Calculated properties

DFT (PBEsol) run on BaFe2PbO6 in P4/mmm, -2.4% biaxial strain in the (001) plane finished: a = 3.773 Å, unit cell dimension c = 7.869 Å, calculated density = 8.186 g/cc, mean nearest-neighbor separation = 2.059 Å, shortest Ba–neighbor distance in the first coordination shell = 2.668 Å, longest Ba–X distance (X = first-shell neighbor) = 2.755 Å
DFT (PBEsol) run on NiO in R-3m, +1% biaxial strain parallel to (0001) finished: a = 2.955 Å, unit cell dimension c = 6.999 Å, calculated density = 7.031 g/cc, mean nearest-neighbor separation = 2.067 Å, shortest Ni–neighbor distance in the first coordination shell = 2.067 Å, longest Ni–X distance (X = first-shell neighbor) = 2.067 Å [lab value: unstrained NiO (NaCl type, rhombohedrally distorted, R-3m): a = 4.18 Å; unstrained NiO (trigonal, R-3m): density = 6.853 g/cm³ (300 K, X-ray density)]
DFT (PBEsol) run on ordered Hg₀.₅Mg₀.₂₅Zn₀.₂₅S in P3m1, ordered P3m1 structure with 20% unlike-atom pairs finished: a = 4.026 Å, unit cell dimension c = 13.19 Å, calculated density = 5.551 g/cc, mean nearest-neighbor separation = 2.439 Å
PBE+U run on Ba6MnCo3O12 in C2 finished: a = 9.361 Å, unit-cell parameter b = 10.10 Å, unit cell dimension c = 6.902 Å, cell angle beta (conventional cell) = 96.30 °
DFT (PBEsol) run on Sc₂BiSbSe₄Te₂, nanosheet finished: a = 4.024 Å, unit-cell parameter b = 6.970 Å, mean nearest-neighbor separation = 2.793 Å, vertical distance between the top and bottom atoms = 6.690 Å, shortest Se–neighbor distance in the first coordination shell = 2.624 Å, longest Se–X distance (X = first-shell neighbor) = 3.042 Å
DFT-LDA run on Sc2VN3 in P-3m1, +3.6% uniaxial strain along [11-20] finished: a = 3.039 Å, unit cell dimension c = 7.379 Å, calculated density = 5.038 g/cc, mean nearest-neighbor separation = 2.109 Å, shortest N–neighbor distance in the first coordination shell = 2.052 Å, longest N–X distance (X = first-shell neighbor) = 2.207 Å
DFT (PBEsol) run on corundum-type In₂O₃ in R-3c, -1% biaxial strain parallel to (11-20) finished: a = 5.490 Å, unit cell dimension c = 14.40 Å, calculated density = 7.287 g/cc, mean nearest-neighbor separation = 2.122 Å, shortest In–neighbor distance in the first coordination shell = 2.122 Å, longest In–X distance (X = first-shell neighbor) = 2.263 Å [lab value: unstrained In2O3 (R-3c): a = 5.487, c = 14.51 Å (diffraction); unstrained In2O3 (α, corundum, R-3c): density = 7.3115 g/cm³]
PBE+U run on Na₂MnGeO₅ in P4/nmm finished: a = 6.633 Å, unit cell dimension c = 5.242 Å
DFT (PBEsol) run on alpha-Sn finished: a = 6.530 Å, calculated density = 5.663 g/cc, mean nearest-neighbor separation = 2.828 Å [lab value: a = 6.49 Å (α (grey, cubic)), density = 5.75 g/cm³ (grey tin, 293 K)]
r2SCAN meta-GGA run on L10 TiRh, +2.4% biaxial strain parallel to (001) finished: a = 3.012 Å, unit cell dimension c = 3.287 Å, calculated density = 8.397 g/cc, mean nearest-neighbor separation = 2.690 Å, shortest Rh–neighbor distance in the first coordination shell = 2.690 Å, longest Rh–X distance (X = first-shell neighbor) = 3.012 Å [lab value: unstrained TiRh (CuAu type, P4/mmm): a = 4.173 Å; unstrained TiRh (phase not stated): density = 8.31 g/cm³]
r2SCAN meta-GGA run on HfWO₅ in I4mm, at a pressure of 8 GPa finished: a = 5.270 Å, unit cell dimension c = 9.100 Å, calculated density = 5.812 g/cc, mean nearest-neighbor separation = 1.839 Å, shortest O–neighbor distance in the first coordination shell = 1.785 Å, longest O–X distance (X = first-shell neighbor) = 1.976 Å
DFT (PBEsol) run on CuAlO₂ in Cmc2₁, at a pressure of 2.5 GPa finished: a = 3.045 Å, unit-cell parameter b = 5.631 Å, unit cell dimension c = 9.781 Å, calculated density = 4.852 g/cc, mean nearest-neighbor separation = 1.799 Å, average distance from the Al site to its 4 nearest neighbors = 1.832 Å [lab value: CuAlO2 (rhombohedral, R-3m) at ambient pressure: density = 5.104 g/cm³ (X-ray)]
r2SCAN meta-GGA run on ordered Cd₀.₂Mg₀.₈O in I-4m2, +1.6% biaxial strain parallel to (001) finished: a = 3.339 Å, unit cell dimension c = 22.83 Å, calculated density = 3.779 g/cc, mean nearest-neighbor separation = 2.002 Å, shortest Mg–neighbor distance in the first coordination shell = 1.975 Å, longest Mg–X distance (X = first-shell neighbor) = 1.987 Å
DFT (PBE) run on TiCu in R-3m finished: a = 2.718 Å, unit cell dimension c = 13.71 Å, calculated density = 6.332 g/cc, mean nearest-neighbor separation = 2.718 Å, shortest distance between copper and a neighbouring atom = 2.718 Å [lab value: TiCu (amorphous): density = 6.25 g/cm³]
DFT (PBEsol) run on ordered In₀.₅Ga₀.₅AlO₃ in R3 finished: a = 5.035 Å, unit cell dimension c = 13.42 Å, calculated density = 5.654 g/cc, mean nearest-neighbor separation = 1.922 Å
DFT (PBE) run on NdCoHg₄ in P2₁/m finished: a = 4.322 Å, unit-cell parameter b = 7.772 Å, unit cell dimension c = 8.461 Å, cell angle beta (conventional cell) = 104.6 °